First-principles data

orthorhombic cesium lead bromide, ε_biax = -1.2% in the (001) plane / PET-OMAD-S (machine-learned potential) / atomic volume: 36.1 Å^3/atom; vs experimental value: unstrained CsPbBr3 (Pnma): volume 39.83 Å³/atom (diffraction)
Mg4SeTe3 [Cm], +3% biaxial strain in the (001) plane / GGA-PBEsol / atomic volume: 32.3 Å^3/atom
intermetallic Y2Co11Ni6 [R-3m, #166] / GGA-PBE / atomic volume: 12.6 Å^3/atom
Ta5V2C6Si [R3m] / GGA-PBEsol / atomic volume: 11.2 Å^3/atom
titanium orthosilicate [P63mc, #186], ε_biax = +0.5% in the (0001) plane / GGA-PBE / atomic volume: 21.1 Å^3/atom
Cd2MgSeTe2 [Cm, #8] / GGA-PBE / atomic volume: 33.6 Å^3/atom
Zn2GaAl3O8 [R-3m] / r2SCAN+D4 / atomic volume: 9.6 Å^3/atom
lutetium scandium tantalum oxide LuScTa2O8 [Cm, #8], uniaxial [100] strain of -1% / GGA-PBE / atomic volume: 14.5 Å^3/atom
orthorhombic MgSiN2 [Pna21], +1.2% uniaxial strain along [010] / PBE+D3(BJ) / atomic volume: 10.6 Å^3/atom
lithium manganese silver oxide Li3Mn5Ag4O12 [C2/m, #12] / PBE+U / atomic volume: 12.1 Å^3/atom
MnCoNiAl [P4mm] / GGA-PBEsol / atomic volume: 11.5 Å^3/atom
La2TiO5 [Pnma], +2% biaxial strain in the (001) plane / PET-MAD-S 1.6 (machine-learned potential) / atomic volume: 15.7 Å^3/atom; vs experimental value: unstrained La2TiO5 (Pnma): volume 15.32 Å³/atom (diffraction)
Sr2InTaO6 [I4/m] / MACE-MPA-0 (machine-learned potential) / atomic volume: 13.9 Å^3/atom; vs experimental value: volume 13.68 Å³/atom (diffraction)
PbCaZr2O6 [P4/mmm] / MACE-MPA-0 (machine-learned potential) / atomic volume: 14.6 Å^3/atom
molybdenum rhenium selenide MoReSe4 [P-6m2, #187], under 1.5 GPa pressure / PBE+D3(BJ) / atomic volume: 18.9 Å^3/atom
cesium rubidium manganese fluoride CsRb2Mn2F9 [P63/mmc, #194] / PBE+U / atomic volume: 18.5 Å^3/atom
rock salt silver bromide [Fm-3m, #225], under 3 GPa pressure / LAK / atomic volume: 24.6 Å^3/atom; vs experimental value: AgBr (Fm-3m) at ambient pressure: volume 24.04 Å³/atom (diffraction)
CoPdGeSi [Pmn21] / LDA / atomic volume: 13.3 Å^3/atom
Li3Zr2Ir3B [R3m] / GGA-PBEsol / atomic volume: 13.8 Å^3/atom
NiSi [Pmmn] / MACE-MPA-0 (machine-learned potential) (remark: doubtful: it relaxed to a cell whose proportions differ from the given one's by over 8%) / atomic volume: 11.5 Å^3/atom; vs experimental value: NiSi (Pnma): volume 12.15 Å³/atom (diffraction)
Fe3TlTe3 [P63/m], +1% uniaxial strain along [0001] / PET-OMat-S (machine-learned potential) / atomic volume: 24.4 Å^3/atom; vs experimental value: unstrained Fe3TlTe3 (P63/m): volume 22.84 Å³/atom (diffraction)
CdHgZn2S4 [Cm], at 3 GPa / r²SCAN / atomic volume: 21.6 Å^3/atom
AlLiPI [P63mc, #186] / GGA-PBEsol / atomic volume: 25.5 Å^3/atom
Sn3N4 [P31c] / MACE-MPA-0 (machine-learned potential) / atomic volume: 17.3 Å^3/atom